1. chalcopyrite AgFeSe2: PBE length of lattice vector a 5.917 Å, unit-cell parameter c 11.037 Å
2. matlockite-type BaClF [P4/nmm, No. 129]: r²SCAN+D4 K_0 48 GPa; vs measured: bulk modulus 44 GPa (single crystal, 298 K, ultrasonic pulse echo and Brillouin scattering)
3. Be3Al2Si6O18 beryl: r²SCAN isotropic modulus of rigidity 79.4 GPa, aggregate Young's modulus 209 GPa, orientation-averaged Poisson's ratio 0.313, elastic modulus C11 314 GPa, elastic modulus C12 133 GPa, elastic modulus C13 122 GPa; vs measured: shear modulus 79.15 GPa (beryl, single crystal, 298 K, sample of density 2.698 g/cm3, Hill average from single-crystal elastic constants, ultrasonic pulse), Poisson's ratio 0.306 (beryl, single crystal, 298 K, sample of density 2.724 g/cm3, Hill average from single-crystal elastic constants, ultrasonic pulse), C11 280 GPa (beryl, single crystal, 298 K), C12 128.9 GPa (hexagonal, single crystal, 298 K), C13 114.5 GPa (beryl, single crystal, 298 K)
4. rhombohedral intermetallic LaIr3 [R-3m, No. 166]: vdW-DF2 ΔE_f -0.7 eV atom⁻¹
5. perovskite NaOsO3: r²SCAN0 length of lattice vector a 5.343 Å, b 7.520 Å, unit-cell parameter c 5.287 Å; vs measured: a = 5.384, b = 7.58, c = 5.328 Å (synchrotron powder XRD, on the paper's own axes)
6. δ-AuSn [P63/mmc]: HSEsol volume per atom 22 Å^3/atom; vs measured: volume 22.35 Å³/atom (diffraction)
7. orthorhombic indium vanadium oxide (InVO4) [Cmcm, No. 63]: AM05, Reuss's bound, as under hydrostatic pressure K_0 76 GPa; vs measured: bulk modulus 69 GPa (CrVO4-type)
8. hcp Ru [P63/mmc, No. 194]: vdW-DF3-opt2 volume per atom 14 Å^3/atom; vs measured: volume 13.57 Å³/atom (diffraction)